DFT results

- monoclinic TaNb$_2$TiC$_4$ (P2/m), neutral Nb vacancy (VNb) (site 1 of 2), supercell size: 32 atoms, reference: pure elements: r2SCAN meta-GGA E$_{form}$ 5.18 eV
- HfZrSi2 (P21/c), (100) surface, 12.2 Å film: DFT (PBE) (remark: doubtful: it includes the strain energy of another functional's geometry) surface energy 1.94 J/m^2
- cubic TiSnSrBaO$_6$ (F-43m): SevenNet-0+D3(BJ) (machine-learned potential) formation energy per atom -2.80 eV per atom
- theta-Al2O3 (C2/m), (100) surface, 17.4 Å film: r2SCAN+rVV10 IP 7.21 eV
- trigonal Ga$_2$AlIn$_3$P$_3$As$_3$ (P31m): PBE+D3(BJ) formation energy per atom -0.22 eV per atom
- antifluorite SnMg$_2$ (Fm-3m), (111) facet, 3.9 Å thin film: DFT (PBEsol) CBM depth below vacuum 3.41 eV
- trigonal GaIn$_2$P$_2$Sb (P3m1), (11-20) facet, 6.4 Å thin film: DFT (PBE) CBM depth below vacuum 4.48 eV
- cubic Co$_4$MgCaS$_8$ (F-43m): DFT (PBEsol) calculated density 3.897 g/cm3, mean nearest-neighbour distance 2.288 Å, lattice parameter a 9.825 Å, mean bond length at the Mg site for 4-fold coordination 2.447 Å, mean bond length at the Ca site for 4-fold coordination 2.542 Å
- ScNaSi$_2$O$_6$ pyroxene, (001) facet, 7.7 Å thin film: DFT-LDA (remark: doubtful: it includes the strain energy of another functional's geometry) surface energy 1.62 J/m^2
- AlInSeTe, two-dimensional structure: PBE0@PBE (remark: doubtful) CBM depth below vacuum 3.79 eV
- TaB (Cmcm): DFT (PBE) DOS within ~0.2 eV of E$_F$ 0.213 states/eV per atom, Fermi-surface average of v$_F$ 6.273 10⁵ m/s
- tetragonal SnSiO$_4$ (I4$_1$/amd), neutral O vacancy (VO), supercell size: 36 atoms, reference: pure elements: DFT-LDA E$_{form}$ 4.94 eV
- orthorhombic Zn$_3$CdSe$_2$Te$_2$ (Cmm2): DFT (PBE) formation energy per atom -0.54 eV per atom
- trigonal GaTlSeTe (P-3m1): DFT-LDA DOS within ~0.2 eV of E$_F$ 0.152 states/eV per atom
- CdSnO3 (C2/m), (100) surface, 11.6 Å film: r2SCAN meta-GGA CBM depth below vacuum 6.00 eV
- rhombohedral BiNaS$_2$ (R-3m), (11-20) facet, 4.1 Å thin film: DFT (PBE) surface energy 0.24 J/m^2
- monoclinic Sc$_2$GeSiO$_7$ (Cm): DFT (PBE) (remark: doubtful) direction-averaged hole mass m$_h$ (harmonic mean) 3.090 m_e
- tetragonal Nb$_2$CN (P4/mmm): DFT (PBEsol) (remark: doubtful) DOS within ~0.4 eV of E$_F$ 0.450 states/eV per atom
- orthorhombic Y$_2$O$_3$ (Pccn), (010) facet, 18.2 Å thin film: PBE0@PBE calculated minimum direct band gap 4.286 eV [experimental value: bulk Y2O3 (bixbyite, Ia-3): band gap = 5.5 eV]
- monoclinic AlSc$_3$Y$_2$N$_6$ (C2/m): DFT (PBE) frequency of the lowest Γ-point optical mode (negative values denote imaginary frequencies) -101.4 cm⁻¹
- hexagonal Fe$_3$Mn (P-6m2), (11-20) facet, 6.1 Å thin film: DFT (PBEsol) (remark: doubtful) surface energy 4.09 J/m^2
- monoclinic Al$_2$Cu$_2$Pt (C2/m): DFT (PBEsol) DOS within ~0.2 eV of E$_F$ 0.300 states/eV per atom
- Ga$_{13}$C$_2$, (0001)-oriented film, ~12 Å thick, outermost Ga replaced by Sn: revPBE DOS within ~0.2 eV of E$_F$ 0.468 states/eV per atom
- rhombohedral C (R-3m), two-dimensional structure, number of layers: 2: r2SCAN+rVV10 work function Φ 4.28 eV [experimental value: C (graphene, P63/mmc): work function = 4.31 eV (monolayer, film, 300 K, scanning Kelvin probe microscopy with gold-calibrated tip)]
- Cs4Sb3P3 (Cm): PET-OMat-S (machine-learned potential) atomic volume 45.3 A^3/atom
- tetragonal TiBrCl (P4/nmm), (100) facet, 8.8 Å thin film: SevenNet-l3i5 (machine-learned potential) surface energy -0.29 J/m^2
- trigonal ZnHgSe$_2$ (P3m1), (11-20) facet, 6.2 Å thin film: DFT (PBEsol) surface energy 0.23 J/m^2
- trigonal B$_3$As$_2$Sb (P3m1): r2SCAN meta-GGA lattice parameter a 3.502 Å, lattice parameter c 8.586 Å
- trigonal Al$_2$In (P-3m1), (10-10) facet, 8.0 Å thin film: DFT (PBEsol) DOS within ~0.2 eV of E$_F$ 0.496 states/eV per atom
- monoclinic Al$_3$GaB$_2$As$_4$P$_2$ (Cm): r2SCAN+rVV10 (remark: doubtful: it includes the strain energy of another functional's geometry) formation energy per atom -0.29 eV per atom
- low cristobalite (SiO$_2$), (001) facet, 8.8 Å thin film: DFT (PBEsol) IP 8.08 eV [experimental value: SiO2 (amorphous): ionisation energy = 9.4 eV]
- tetragonal MgO (P4$_2$/mnm), Mg-site Cu (CuMg), substituted fraction x = 1/16: DFT-LDA total spin moment m$_s$ of the cell 1 μ_B, largest on-site spin moment 0.595 μ_B